Computed values

Nb2MnS4 in P-3m1, #164 by r2SCAN+rVV10 => theoretical band gap 0.00 eV
Be7MgS8 in C2, #5 by r²SCAN => theoretical band gap 3.63 eV
MnFe6In3GaTiO18 in Pnn2 by r2SCAN+U => theoretical band gap 1.08 eV
NaCaSb in P4/nmm by HSE06 => theoretical band gap 1.58 eV
YH2IO6 in P21/c, #14 by HSE06 => theoretical band gap 4.49 eV
TcAs3 in Pnma by HSE06 => theoretical band gap 0.75 eV
HfAl2Se5 in P3m1, #156 by r2SCAN+rVV10 => theoretical band gap 0.00 eV
CuAuGeSe3 in Pna21 by r2SCAN+rVV10 => theoretical band gap 0.91 eV
V2MgSe3 in P63/mcm, #193 by HSE06 => theoretical band gap 3.00 eV
CoCdS2 in R3m, #160 by HSE06 => theoretical band gap 2.87 eV
Rh4Co5Zr in P4/m, #83 by r²SCAN => theoretical band gap 0.00 eV
AgZr2Si in I4/mcm, #140 by r²SCAN => theoretical band gap 0.00 eV
CuSiP2 in I-42d, #122 by HSE06 => theoretical band gap 0.00 eV
LaAlO3 in C2/c by an optimally tuned hybrid with spin-orbit coupling => theoretical band gap 7.30 eV [experiment: LaAlO3 (amorphous): band gap = 5.6 eV]
Mo3CaP in P-3m1, #164 by r²SCAN => theoretical band gap 0.00 eV
MnTiB4 in Pbam, #55 by HSE06 => theoretical band gap 0.00 eV
Mn4FeCo7Zn8 in P1 by r²SCAN => theoretical band gap 0.00 eV
ZrSrO3 in R-3c, #167 by HSE06 => theoretical band gap 5.25 eV
VInTe3 in P21/m, #11 by HSE06+D3 => theoretical band gap 0.42 eV
oxyvanite (V3O5) by r2SCAN+U => theoretical band gap 0.00 eV [experiment: V3O5 (semiconducting low-temperature phase, P2/c): optical gap = 0.62 eV (single crystal, 296 K, direct-transition plot, approximate, reflectance)]
Cs2PbCdSe4 in C2 by HSE06 => theoretical band gap 2.01 eV
YNi2Au3 in Pc by r²SCAN => theoretical band gap 0.00 eV
CoTeO4 in P21/c, #14 by HSE06 => theoretical band gap 1.78 eV [experiment: band gap = 2.42 eV (dirutile-type monoclinic, optical absorption spectroscopy)]
Zr2Y2O2N2I3F in Pmmn, #59 by HSE06 => theoretical band gap 2.35 eV
ordered InTe0.5Se0.5 in P-6m2, #187 by HSE06 => theoretical band gap 0.70 eV
Mg2AsN3 in Cmc21, #36 by GW (G0W0@r2SCAN) => theoretical band gap 4.72 eV
ZnO in Cmcm by HSE06 => theoretical band gap 2.47 eV [experiment: ZnO (phase not stated): band gap = 3.37 eV (intrinsic ZnO)]
In4Tl3CsSe6 in C2/m, #12 by HSE06+D3 => theoretical band gap 0.67 eV
Rh2Li10H7 in P-3m1, #164 by GGA-PBEsol => theoretical band gap 0.00 eV
NbLaBaO5 in P21/c, #14 by r²SCAN => theoretical band gap 4.11 eV
Cr3V13Ta4B16 in Pmmm, #47 by r²SCAN => theoretical band gap 0.00 eV
PdTiO4 in Cmmm by HSE06 => theoretical band gap 1.30 eV